Simulation summary

[PBEsol] Rb2NaInI4 (space group P2/m), -1.5% biaxial strain in the (100) plane: cell volume per atom = 41.9 Å³/atom
[r2SCAN] Ta4Cu2Ni (space group Cmmm): average distance d_avg from Ni to the 4 nearest atoms = 2.447 Å
[PET-MAD-S 1.6+D3(BJ) (machine-learned potential)] InGaTe5 (space group Cmc21): Hill shear modulus = 9.85 GPa, Young's modulus (Voigt–Reuss–Hill average) = 25.12 GPa, maximum phonon frequency at Γ (simulation cell) = 231.8 cm-1, Hill-averaged Poisson ratio = 0.276
[PET-MAD-S 1.6 (machine-learned potential)] tetragonal LaAu₅F₈ (space group No. 119): lowest q = 0 optical phonon frequency ν_opt (minus sign if imaginary) = -30.45 cm-1
[LDA] orthorhombic MnP (space group No. 63): cell volume per atom = 10.9 Å³/atom; vs experiment: MnP (Pnma): volume 12.34 Å³/atom (diffraction)
[Hartree-Fock] monoclinic Cd₂SrWO₆ (space group No. 12): bulk modulus B0 = 117 GPa
[PBEsol] rhombohedral GdNiO₃ (space group No. 167): lowest q = 0 optical phonon frequency ν_opt (minus sign if imaginary) = 55.08 cm-1
[HSE06] tetragonal Pd₂AgSn (space group No. 123), keeping the Au₂AgSn lattice: density of electronic states g(E) within roughly 0.2 eV on either side of the Fermi level = 0.347 states/eV per atom
[PET-MAD-S 1.6 (machine-learned potential)] BaMgAg2Zn (space group Imm2): bulk modulus B0 = 41 GPa
[HSE06] cubic TaIrGe (space group No. 216) (remark: without LO-TO splitting): highest optical phonon frequency at Γ = 215 cm-1
[SevenNet-0 (machine-learned potential)] Sn4SiGe5 (space group Cm): bulk modulus B0 = 46 GPa
[PBEsol] In2Sn (space group C2/m): cell volume per atom = 25.9 Å³/atom
[PBEsol] rhombohedral Cd₂Mg₅Se₇ (space group No. 160): cell volume per atom = 26.7 Å³/atom
[SCAN] tetragonal CoIn₂Cu (space group No. 123) (remark: not the ground state): calculated bandgap = 0.00 eV
[HSE06] cubic TiPdGe (space group No. 216), biaxial ε∥ = -0.75%, (110) plane: calculated bandgap = 0.96 eV
[PBEsol] monoclinic Hf₂ZrTi₃N₆ (space group No. 12), at 6 GPa: density of electronic states g(E) within roughly 0.4 eV on either side of the Fermi level = 0.370 states/eV per atom
[r2SCAN] rhombohedral TaBS (space group No. 166), keeping the TaBSe lattice: density of electronic states g(E) within roughly 0.2 eV on either side of the Fermi level = 0.143 states/eV per atom
[r2SCAN] tetragonal AgCuZnGeS₄ (space group No. 82): ΔHf = -0.52 eV atom⁻¹
[r2SCAN] rhombohedral In₃AlPAs₃ (space group No. 160), uniaxial strain ∥ [11̄00]: +1.5% (remark: without LO-TO splitting): highest optical phonon frequency at Γ = 362 cm-1
[PBEsol] tetragonal SrPbCl₄ (space group No. 123), keeping the BaPbCl₄ lattice: lowest q = 0 optical phonon frequency ν_opt (minus sign if imaginary) = 21.47 cm-1, mean clamped-ion dielectric constant = 3.732, static refractive index n(0) averaged over directions = 1.932, birefringence n∥ − n⊥ relative to the optic axis = -0.037
[PET-OMat-S (machine-learned potential)] monoclinic CsAcSeS (space group No. 10): bulk modulus B0 = 30 GPa
[PET-OMAD-S+D3(BJ) (machine-learned potential)] tetragonal Ag₂InAlSe₄ (space group No. 82) (remark: without LO-TO splitting): highest optical phonon frequency at Γ = 354 cm-1
[PBEsol] hexagonal TaRhFe (space group No. 194) (remark: without LO-TO splitting): highest optical phonon frequency at Γ = 279 cm-1
[HSE06] GaAlPAs (space group R3m) (remark: without LO-TO splitting): highest optical phonon frequency at Γ = 430 cm-1